Sr2ZrTiO6 (space group P4/mcc) by DFT-PBEsol -> lattice parameter a 5.605 angstrom, cell length c 8.144 angstrom, calculated density 5.325 g cm⁻³, ⟨dNN⟩ 2.106 angstrom, smallest first-neighbour distance of strontium 2.597 angstrom, first-shell Sr bond distance (max.) 3.112 angstrom
In2Te3 (space group P61) by PET-MAD-S 1.6 (machine-learned potential) -> volume 36.6 A^3/atom; vs measured: In2Te3 (F-43m): volume = 35.18 Å³/atom (diffraction)
As2Te3, freestanding sheet, uniaxial Δa/a0 = -1.5%, with a the shortest lattice vector by DFT-PBEsol -> transverse in-plane strain ε_trans 0.846 %
Cs2PbHgBr6 (space group P4/mmm, tetragonal) by DFT-PBEsol -> average DOS within approximately ±0.2 eV of the Fermi level 0.043 states/eV per atom